Computed values

## ZnGeN2 (R-3m)
PBE0@PBE results
calculated Eg: 2.41 eV
measured: ZnGeN2 (Pna21): band gap 3.4 eV (vapor-liquid-solid grown, photoluminescence)

## MoSn3S8 (R-3m, No. 166)
MACE-MPA-0 (machine-learned potential) results
lowest zone-centre optic mode frequency (negative when imaginary): -45.84 cm⁻¹

## ordered Cd0.25Mg0.5Zn0.25S0.75Se0.25 (Cm, No. 8), biaxially strained by -1.2% in the (001) plane
PBEsol+D3(BJ) results
electron effective mass: 0.20 m₀

## ThRh2 (Fd-3m, No. 227)
DFT (PBEsol) results
ΔEf: -0.75 eV atom⁻¹

## TiO2 (P3_121, No. 152), uniaxial strain ε = +0.5% along [0001]
DFT (PBE) results
ΔE vs. the undeformed cell: 0.061 meV/atom
uniaxial tensile stress (negative in compression): 0.227 GPa

## YTaO4 (P2_1, No. 4)
DFT (PBE) results
electron effective mass: 1.58 m₀

## WSi3O8 (C2/m, No. 12)
DFT (PBE) results
atomic volume: 8.9 Å³/atom

## TiTaSiGe (Pmm2, No. 25), biaxially strained by -0.8% in the (010) plane
DFT (PBEsol) results
a-axis length: 3.486 Å
b-axis lattice constant: 7.676 Å
lattice parameter c: 4.597 Å
volumetric mass density: 8.898 g cm⁻³
mean distance to the closest neighbouring atom: 2.584 Å
minimum first-shell distance around Ta: 2.566 Å

## PbGe9 (Imm2)
GFN1-xTB (tight binding) results
atomic volume: 25.7 Å³/atom

## ordered W0.5Mo0.5O3 (P4/mmm, No. 123)
DFT (PBE) results
a-axis length: 5.405 Å
lattice parameter c: 3.821 Å
volumetric mass density: 5.590 g cm⁻³
mean distance to the closest neighbouring atom: 1.909 Å

## Sc6HgAlC2 (P4/mmm, No. 123), biaxially strained by -0.75% in the (001) plane
PET-OMat-S (machine-learned potential) results
ΔE vs. the undeformed cell: 1.406 meV/atom
mean in-plane stress σ∥ (positive = tensile): -1.643 GPa

## SrCaGaSbO6 (I-4, No. 82)
DFT (r2SCAN) results
calculated Eg: 2.56 eV

## NbSi7C8 (P3m1)
SevenNet-0 (machine-learned potential) results
lowest zone-centre optic mode frequency (negative when imaginary): 68.40 cm⁻¹

## ordered Hf0.5Zr0.5WMo (Imm2, No. 44), 9 GPa
PET-OMAD-S (machine-learned potential) results
atomic volume: 17.1 Å³/atom

## LiAuCl2 (Amm2)
DFT (PBEsol) results
DOS near EF (about ±0.2 eV): 0.162 states/eV per atom
Fermi-surface average of vF: 5.650 10⁵ m/s

## CuZn2O3 (P3m1, No. 156), ordered, space group P3m1, 17% unlike pairs
SevenNet-0 (machine-learned potential) results
total energy with respect to the P3m1 configuration with 33% unlike-atom pairs: -17.19 meV/atom

## zinc-blende BP
DFT (LDA) results
atomic volume: 11.3 Å³/atom
measured: volume 11.68 Å³/atom (diffraction)

## Ni3Ag (Cmmm, No. 65)
MACE-MPA-0 (machine-learned potential) results
ΔEf: 0.25 eV atom⁻¹

## LaSH (P4/nmm)
DFT (PBE) results
C44: 44.11 GPa
ν_VRH: 0.270
longitudinal wave speed cL in a polycrystal: 4.911 km/s
aggregate shear-wave velocity VS: 2.755 km/s
θD from elastic constants: 347.1 K

## Zn2SeTe (P3m1), +2% biaxial strain in the (0001) plane
DFT (PBEsol) results
a-axis length: 4.209 Å
lattice parameter c: 6.707 Å
volumetric mass density: 5.443 g cm⁻³
mean distance to the closest neighbouring atom: 2.506 Å
minimum first-shell distance around Te: 2.601 Å
maximum first-shell bond length around tellurium: 2.629 Å

## spinel Ni3O4
PBE+U results
calculated Eg: 0.00 eV

## BiScO3 (R3c, No. 161), same cell size and shape as BiFeO3
DFT (PBE) results
remark: without LO-TO splitting
maximum zone-center phonon frequency (no LO-TO splitting): 701 cm⁻¹

## ordered YCl1.5Br1.5 (Pm, No. 6), same cell size and shape as La2Cl3Br3
hybrid DFT (HSE06) results
calculated direct gap Eg,dir: 4.847 eV

## Y2GeSiO7 (Cm)
DFT (PBE) results
ΔEf: -2.93 eV atom⁻¹